DFT results

Formula; Space group; System; Method; Result; experiment
BNaO4Si; I-4; temperature: 300; self-consistent phonons (a learned potential corrected by r2SCAN, on DFT's structure as the potential relaxed it when warm); "static ω_min in the supercell (SCPH, r2SCAN-corrected ML potential, T = 300 K) 56 1/cm; lowest static phonon frequency among unit-cell-doubling modes at 300 K from SCPH using an r²SCAN-corrected interatomic potential 56 1/cm; static frequency of the lowest Γ-point optical phonon at 300 K from SCPH with an r2SCAN-corrected potential 152 1/cm; lowest optical ω_static(Γ), if polar (SCPH, 300 K, r2SCAN-corrected MLP) 152 1/cm; anharmonicity measure σ at 300 K from SCPH with an r2SCAN-corrected potential 0.21; SCPH atomic volume at 300 K using an r2SCAN-corrected potential 10.86 Å³ per atom"; BNaO4Si (P63): volume 10.25 Å³/atom (diffraction)
marshite (copper iodide); -; -; r2SCAN+rVV10, with polar phonons by Feynman's polaron; "large-polaron mass m_pol (electrons) 0.188 m_0; large-polaron mass m_pol (holes) 0.901 m_0"; -
dithallium tritelluride (Tl2Te3); C2/c; -; hybrid DFT (HSE06); calculated bandgap energy 0.91 eV; band gap 0.7 eV
CoF6Sn; R-3; -; derived from r2SCAN+U and from harmonic phonons (PBEsol); ρc_v (PBEsol, harmonic, 298 K) 2.62 MJ/(m³·K); -